DFT results

N12 predicts that ReWNb₂Te₈ [Pmm2, no. 25] has an average DOS within approximately ±0.4 eV of the Fermi level of 0.578 states/eV per atom. PBEsol predicts that In5BP3Sb3 [P3m1] has an elastic constant C44 of 22.20 GPa, an isotropic Poisson ratio (VRH) of 0.293, an empirically estimated Vickers hardness of 4.127 GPa, a longitudinal sound speed in the polycrystalline material of 4.186 km/s, a transverse acoustic velocity vT in polycrystalline form of 2.264 km/s and an elastic-constant Debye temperature TD of 250.5 K. vdW-DF-cx gives Ir₄LaCaAs₄ [P4/mmm, no. 123] (+4.5% biaxial strain in the (001) plane, other dimensions held) an average DOS within approximately ±0.2 eV of the Fermi level of 0.737 states/eV per atom. When Sn2Rh (I4/mcm) is measured, the volume is 19.37 Å³/atom (diffraction). r2SCAN predicts that Sn₂Rh [Fddd, no. 70] has a mean atomic volume of 20.1 Å³/atom. r2SCAN+D3(BJ) predicts that zirconium triselenide (ZrSe₃) [P2₁/m, no. 11] has a shortest center-to-vertex distance in the Zr coordination polyhedron of 2.733 Å and a distance from Zr to its farthest first-shell neighbor of 2.883 Å. MACE-MPA-0 (machine-learned potential) predicts that V₂ZnMg₃O₈ [R3̄m, no. 166] (-1.2% uniaxial strain along [0001]) has an E_strained − E_unstrained of 0.953 meV atom⁻¹ and a uniaxial normal stress (compression negative) of -2.308 GPa. AM05 gives Sn2Si4C3Ge3 [Pmm2] (+1% biaxial strain in the (010) plane) an average DOS within approximately ±0.4 eV of the Fermi level of 0.046 states/eV per atom. mTASK predicts that MnMgSe₂ [P4̄m2, no. 115] (+1% biaxial strain in the (001) plane) has a net magnetic moment μ of 1.25 μB/atom. HSE06 predicts that TaCoNi [Cmcm] has an average DOS within approximately ±0.2 eV of the Fermi level of 0.422 states/eV per atom, an arithmetic mean of the Voigt and Reuss shear moduli of 98.46 GPa, a modulus of elasticity (Hill average) of 261.4 GPa, an isotropic Poisson ratio (VRH) of 0.327, a longitudinal sound speed in the polycrystalline material of 5.417 km/s and a transverse acoustic velocity vT in polycrystalline form of 2.745 km/s. PET-OMat-S (machine-learned potential) gives Ni₅Si [P6̄2m, no. 189] a lowest zone-centre optic mode frequency (negative when imaginary) of 130.8 cm^-1. RS-DDH predicts that Bi₂Ca₅O₂ [P4/mmm, no. 123] has a calculated band-gap energy of 1.18 eV. PBEsol+SOC predicts that Au₂Pd₂AgNi [P3m1, no. 156] (on the lattice of NiAgPd2In2) has a calculated band-gap energy of 0.00 eV. MACE-MPA-0 (machine-learned potential) gives HgPtBa₂N [P4/mmm, no. 123] an arithmetic mean of the Voigt and Reuss shear moduli of 19.79 GPa, a modulus of elasticity (Hill average) of 51.77 GPa, an elastic constant C11 of 70.33 GPa, an elastic constant C12 of 18.17 GPa, an elastic constant C13 of 27.97 GPa and an elastic constant C33 of 140.1 GPa. r2SCAN predicts that InTi₂N [R3̄m, no. 166] has a mean atomic volume of 14.3 Å³/atom. SOGGA11 gives Ga₂Zn₆Ag₃BO₁₂ [I222, no. 23] (+0.75% biaxial strain in the (010) plane) a mean atomic volume of 12.3 Å³/atom. r2SCAN gives CoRu₄WMo₂ [C2/m, no. 12] an average DOS within approximately ±0.2 eV of the Fermi level of 0.828 states/eV per atom. r2SCAN-L predicts that CoPd3 [Pmmn] (spins up-down-up-down) has a calculated band-gap energy of 0.00 eV. PBEsol predicts that IrMo₂O₆ [P3̄m1, no. 164] (remark: not the ground state) has a bulk elastic modulus of 291 GPa. MN15-L gives GaIn₃As₄ [I4/mmm, no. 139] (at 2 GPa) an average DOS within approximately ±0.2 eV of the Fermi level of 0.531 states/eV per atom. LDA predicts that AlGa₇Te₂Se₆ [P3m1, no. 156] (+2% uniaxial strain along [1-100]) has a calculated band-gap energy of 0.46 eV. LDA predicts that PtSrGe [P2₁3, no. 198] has a mean atomic volume of 23.1 Å³/atom. BEEF-vdW gives Sn₂Ge₂Si₃ [R3m, no. 160] (+1.6% biaxial strain in the (0001) plane, other dimensions held) an E_strained − E_unstrained of 5.474 meV atom⁻¹ and a mean in-plane stress (negative in compression) of 2.124 GPa. PET-OMAD-S (machine-learned potential) predicts that cadmium diarsenide (CdAs₂) [I4₁22, no. 98] (+1.6% biaxial strain in the (100) plane, other dimensions held) has an E_strained − E_unstrained of 3.765 meV atom⁻¹ and a mean in-plane stress (negative in compression) of 1.459 GPa. r2SCAN+rVV10 gives Cu₄Ni₃Co [Cmm2, no. 35] an average DOS within approximately ±0.2 eV of the Fermi level of 0.720 states/eV per atom, a near-EF spin polarization of -57.23 % and a maximum site-projected spin moment of 1.919 Bohr magnetons.